DFT results

MACE-MPA-0+D3(BJ) (machine-learned potential) predicts that Sr4Hf2ZrTiO12 in P4/m (remark: doubtful: the cell and its end members may not have kept one structure) has an excess enthalpy over a mechanical mixture of P4/mbm Sr2HfZrO6 and P4/mbm Sr2HfTiO6 of 7.431 meV per atom.
r²SCAN+D3(BJ)-ATM predicts that a B-on-Ge substitution in Ge1 O8 Si1 Th2 in I-4m2, no. 119 (1 out of 4) (remark: doubtful: it includes the strain energy of another functional's geometry) has a ΔE_sub of 0.95 eV.
PBEsol gives HfSn2GeO8 in P2/m an enthalpy of formation of -2.21 eV per atom.
LDA predicts that a neutral vacant Sn site in O4 Sn1 W1 in I4_1md, no. 109 (cell size N_atoms = 24) has an electronic DOS in a window of about ±0.4 eV centered on the Fermi energy of 0.398 states/eV per atom.
PBEsol predicts that HfGe2Si3N8 in Pm (remark: doubtful: the cell and its end members may not have kept one structure) has an excess enthalpy over a mechanical mixture of Pm Ge3Si3N8 and Pm Hf3Si3N8 of 46.80 meV per atom.
WC gives W substituting for Nb in TaNbC2 in R-3m (1 in 7) an electronic DOS in a window of about ±0.4 eV centered on the Fermi energy of 0.353 states/eV per atom.
r2SCAN gives a C-on-N substitution (site 2 of 2) in N3 Sc2 Y1 in C2/c, no. 15 (C doping level: 16.7%) an a of 5.728 Å, a b-axis lattice constant of 9.957 Å, a length of lattice vector c of 5.716 Å, a mean dopant–neighbour distance over the 6 closest atoms of 2.367 Å and a ΔV_atom/V_atom of 1.981 %.
r2SCAN predicts that Ge1 O4 Si1 in P-42_1m, no. 113 has a calculated Eg of 3.76 eV.
r2SCAN gives the (001) surface of Na1 O2 Sb1 in C2/c, no. 15 (slab thickness = 6.6 Å) a γ_surf of 0.50 J/m^2.
PBE gives N1 Sc1 in I4/mmm, no. 139 (-3% biaxial strain in the (001) plane) an a of 3.094 Å and a length of lattice vector c of 4.601 Å.
PBEsol predicts that the (111) surface of fluorite-type CoSi2 in Fm-3m, no. 225 (slab thickness = 15.3 Å) (remark: doubtful: it includes the strain energy of another functional's geometry) has a γ_surf of 1.72 J/m^2.
As measured, InS (Pnnm) has a volume of 23.29 Å³/atom (diffraction). PET-OMat-S+D3(BJ) (machine-learned potential) gives InS in C2/m a cell volume per atom of 22.4 Å3/atom.
PBE predicts that a neutral vacant S site (site 2 of 2) in Ba1 O8 Pb1 S2 in Pmc2_1, no. 26 (cell size N_atoms = 24) has a net magnetic moment of the simulation cell (spin only) of 2 Bohr magnetons and a largest on-site spin moment of 0.571 Bohr magnetons.
PET-OMAD-S (machine-learned potential) predicts that Cd2 S1 Se1 in P3m1, no. 156 has an enthalpy of formation of -0.59 eV per atom.
SevenNet-l3i5 (machine-learned potential) predicts that a W-on-Nb substitution in N3 Nb1 Ti2 in I4/mmm, no. 139 (1 out of 5) has a ΔE_sub of 2.09 eV.
MACE-MPA-0 (machine-learned potential) predicts that a neutral Mo-on-Ta antisite defect in Mo1 Se2 Ta1 Te2 in P-6m2, no. 187 (24 atoms per supercell, pure elements as reference) (remark: doubtful: it includes the strain energy of another functional's geometry) has a ΔEf of -0.08 eV.
PBEsol gives the (110) surface of Al1 Cu1 Ni1 in I4mm, no. 107 (slab thickness = 6.2 Å) an electronic DOS in a window of about ±0.2 eV centered on the Fermi energy of 0.428 states/eV per atom.
PBE predicts that Co1 Si1 V1 in F-43m, no. 216 has an a of 5.417 Å, a theoretical density of 5.765 g/cm³, an average nearest-neighbour interatomic distance of 2.346 Å and a shortest interatomic distance d_min of 2.346 Å.
r²SCAN+SOC gives the (100) surface of HfNbO4 in Pmmn (3.6 Å film) a workfunction of 3.36 eV.
r²SCAN+D3(BJ) gives a Pb-on-Ga substitution in Ga1 In1 Se1 Te1 in R3m, no. 160 (Pb doping level: 25%) (remark: doubtful) a length of lattice vector c of 25.43 Å.
PBE+D3(BJ) gives an isolated sheet of Hf1 Se6 Ta1 Zr1 in Cm, no. 8 (2 monolayers) an electronic DOS in a window of about ±0.2 eV centered on the Fermi energy of 0.323 states/eV per atom.
LAK gives a neutral vacant N site (site 1 of 6) in Al3 Ga2 In1 N6 in P1, no. 1 (24 atoms per supercell, pure elements as reference) (remark: doubtful: it includes the strain energy of another functional's geometry) a ΔEf of 4.47 eV.
PBE predicts that TiCoCu2 in Pmmm has a calculated Eg of 0.00 eV.
MACE-MPA-0 (machine-learned potential) predicts that Au1 Ir1 Sn2 Zr2 in R3m, no. 160 has a polycrystalline shear modulus in the Voigt-Reuss-Hill approximation of 48.03 GPa, an E_VRH of 126.2 GPa, a c11 of 181.9 GPa, a c12 of 81.98 GPa, a c13 of 75.17 GPa and a c33 of 185.3 GPa.